DFT results

DFT-PBE predicts that the (11$\bar{2}$0) GePbSi$_{4}$ surface (P3m1, no. 156) (8.1 Å thick film) (remark: doubtful: the gap is so narrow that the bands may be crossed or inverted) has a computed band gap of 0.14 eV.
r2SCAN+D3(BJ) predicts that a sheet of Sn2S2SeTe (Cm) (2 layers) has a computed band gap of 0.00 eV.
HSE06@PBE gives the (010) surface of ZrO2 (Pca21) (15.2 Å film) a computed band gap of 5.22 eV. As measured, bulk ZrO2 (P21/c) has a band gap of 5.5 eV.
optB88-vdW predicts that a 2D form of indium gallium sulfide (InGaS$_{2}$) (P6$_{3}$mc, no. 186) (1-layer-thick film) has a computed band gap of 2.02 eV.